## zinc chromite (ZnCr2O4) in Fd-3m, no. 227
revTPSS results
volume per atom: 10.3 Å³ per atom
experimental value: volume = 10.32 Å³/atom (298 K, diffraction)

## Ga2SnGeS6 in Fdd2
RPBE results
heat of formation: -0.47 eV atom⁻¹

## bismuth oxyselenide (Bi2O2Se) in I4/mmm, no. 139, r2SCAN-optimized structure
r²SCAN with independent particles and G0W0's gap, where absorption reaches 1 per μm results
remark: by direct transitions alone, 0.95 eV above the indirect gap
computed optical band gap: 2.14 eV

## tetratitanium heptoxide (Ti4O7) in P-1, no. 2
rVV10 results
net magnetization: 0.08 μB/atom

## KF in Fm-3m
r²SCANh results
Debye temperature: 334 K
experimental value: Debye temperature = 335 K

## HgTe in F-43m
optB86b-vdW results
heat of formation: -0.07 eV atom⁻¹
experimental value: formation enthalpy = -33.9 kJ/mol (298 K)

## PrFe4P12 in Im-3
RPBE results
bulk modulus K: 148 GPa

## Cu3SbSe4 in I-42m, no. 121
r²SCAN+D4 results
bulk modulus K: 68 GPa

## rock-salt potassium bromide in Fm-3m, no. 225
rVV10 results
isotropic shear modulus: 8.85 GPa
polycrystalline Young's modulus E: 22.8 GPa
aggregate Poisson's ratio: 0.287
single-crystal elastic constant C11: 44.5 GPa
single-crystal elastic constant C12: 4.4 GPa
single-crystal elastic constant C13: 4.4 GPa
experimental value: shear modulus = 7.2 GPa (rocksalt), Young's modulus = 27 GPa, Poisson's ratio = 0.3 (rocksalt), C11 = 33.3 GPa (single crystal, 298 K), C12 = 5.6 GPa (single crystal, 298 K, adiabatic)

## gallium nitride (GaN)
r2SCAN results
maximum Gamma-point phonon wavenumber with the LO-TO correction: 739 cm^-1
experimental value: zone-centre LO phonon = 745 cm⁻¹ (wurtzite, single crystal, E1, Raman)

## AgBiP2Se6 in R-3, on the r2SCAN+rVV10 structure
G0W0 from PBE results
computed direct band gap: 2.09 eV
experimental value: smallest direct gap = 1.67 eV (20 K, micro-thermoreflectance)

## hexaindium heptasulfide (In6S7) in P2_1/m, no. 11
vdW-DF2 results
heat of formation: -0.59 eV atom⁻¹